Computed values

Task: estimate the GFN1-xTB (tight binding) result for SnSi4C5 (space group R3m) (under 6 GPa pressure).
Answer: volume 11 A^3/atom

Task: estimate the EAM (force field) result for Ti3CuAl2 (space group P2/m) (remark: without LO-TO splitting).
Answer: highest-frequency Γ mode without LO–TO splitting 315 cm⁻¹

Task: estimate the GGA-PBEsol result for Ta (elemental tantalum) (space group Im-3m) (remark: doubtful).
Answer: VRH Young's modulus 194.1 GPa, speed of sound (shear waves, polycrystal) 2.064 km s⁻¹ and Debye temperature derived from elastic moduli 264.7 K
Experiment gives Ta (Im-3m) a Young's modulus of 185.7 GPa (bcc), a transverse speed of sound of 2036 m/s (293 K) and a Debye temperature of 230 K (approximate value).

Task: estimate the PET-OMat-S (machine-learned potential) result for WMoO6 (space group P6/mmm).
Answer: shear modulus (VRH average) 105.8 GPa, VRH Young's modulus 260.6 GPa, C11 345.6 GPa, C12 80.43 GPa, C13 26.52 GPa and C33 502.4 GPa

Task: estimate the PBE+D3(BJ) result for WMo4S10 (space group Cm) (under biaxial strain of +2% in the (100) plane).
Answer: lattice parameter along the a axis 14.91 Å, b-axis length 3.216 Å, unit-cell edge length c 11.12 Å, calculated density 5.540 g cm⁻³, average nearest-neighbor distance ⟨dNN⟩ 2.399 Å and d_min(Mo–first shell) 2.394 Å

Q: What does SevenNet-l3i5 (machine-learned potential) give for TiNbGe2 (space group R-3m)?
A: The minimum optical phonon frequency ω_min at the Γ point (imaginary modes negative) is 145.5 cm⁻¹.

Q: What does r²SCAN give for TaW4GeSi9 (space group I4mm) (remark: doubtful: it includes the strain energy of another functional's geometry)?
A: The formation energy per atom is -0.3 eV/atom.

Q: What does GGA-PBEsol give for Al6Sb5As (space group Pm) (+1.5% [100] uniaxial strain)?
A: The me* is 0.12 m₀.

Q: What does rev-vdW-DF2 give for WMoSe4 (space group P-6m2)?
A: The me* is 0.53 m₀.

Q: What does PBE+D3(BJ) give for HfSSe (space group P3m1) (+3% equibiaxial strain in (0001), other strain components zero)?
A: The me* is 0.60 m₀.

Task: estimate the EAM (force field) result for FeAu2Ni (space group P4/mmm) (remark: not the ground state).
Answer: volume 14 A^3/atom

Q: What does DFT-LDA give for W3MoO12 (space group P4/mmm) (under 3 GPa pressure)?
A: The volume is 13 A^3/atom.

Q: What does LAK give for Si4Ge3C (space group P-43m)?
A: The calculated bandgap energy is 0.0 eV.

Task: estimate the PET-OMat-S (machine-learned potential) result for ZrSi (zirconium monosilicide) (space group Cmmm).
Answer: volume 18 A^3/atom
Experiment gives ZrSi (Cmcm) a volume of 17.49 Å³/atom (diffraction).

Q: What does GGA-PBEsol give for Mg4SSeTe2 (space group P1)?
A: The me* is 0.22 m₀.

Q: What does GGA-PBEsol give for RuCoNiAl3 (space group P4mm) (same cell size and shape as RuIrNiAl3)?
A: The calculated bandgap energy is 0.0 eV.

Task: estimate the GGA-PBE result for PtNi7Ge7Si (space group Cm) (under biaxial strain of +0.8% in the (001) plane).
Answer: calculated bandgap energy 0.0 eV

Q: What does HSE give for ScTaCl8 (space group P2) (+2% equibiaxial strain in (001), other strain components zero)?
A: The calculated bandgap energy is 3.2 eV.

Task: estimate the HSEsol result for NaMnAs (space group P4/nmm).
Answer: magnetic moment 0.0 Bohr magnetons per atom

Q: What does GGA-PBE give for W2MoSi6 (space group C2/m)?
A: The volume is 14 A^3/atom.

Q: What does MACE-MPA-0 (machine-learned potential) give for GeSSe (space group I212121)?
A: The volume is 27 A^3/atom.

Q: What does GW (G0W0@PBE) give for NaCl (common salt)?
A: The calculated Eg^dir is 7.853 eV.
In the lab, it shows a band gap of 9.0 eV.

Q: What does DFT-LDA give for InGaPAs (space group R3m) (+0.75% biaxial strain in the (0001) plane)?
A: The volume is 24 A^3/atom.

Task: estimate the LAK result for Sn3SSe5 (space group R3).
Answer: calculated bandgap energy 1.0 eV
When Sn3SSe5 (alloy, P-3m1) is measured, the optical gap is 1.41 eV (300 K, piezoreflectance).

Task: estimate the r²SCAN result for NaLaMoO5 (space group P4/nmm).
Answer: me* 7.78 m₀

Task: estimate the r²SCAN result for YScAl4N6 (space group Cm) (same cell size and shape as YScGa4N6).
Answer: me* 0.86 m₀

Task: estimate the GGA-PBEsol result for Pb2TiSnO6 (space group P4/mmm) (same cell size and shape as Ba2TiSnO6).
Answer: calculated bandgap energy 1.8 eV

Task: estimate the GGA-PBEsol result for KLaSiS4 (space group P21/m) (+2.4% biaxial strain in the (001) plane).
Answer: strain energy Es 5.301 meV per atom and mean in-plane normal stress in the tension-positive convention 1.429 GPa

Q: What does r²SCAN give for TiNiGe2Si2 (space group C2)?
A: The density of states within about 0.2 eV of the Fermi energy is 0.515 states/eV per atom.

Q: What does GGA-PBE give for Ba2ZrPbO6 (space group Fm-3m) (under 5 GPa pressure)?
A: The mean electronic dielectric constant ε∞ is 5.172, the directionally averaged long-wavelength refractive index is 2.274 and the birefringence (ne − no) is 0.000.

Q: What does PBE+U give for KAgNiO2 (space group Cccm)?
A: The lattice parameter along the a axis is 9.258 Å, the b-axis length is 10.06 Å and the unit-cell edge length c is 6.865 Å.

Task: estimate the r²SCAN result for TiVSi2 (space group Pmm2) (under biaxial strain of +2.4% in the (010) plane).
Answer: volume 14 A^3/atom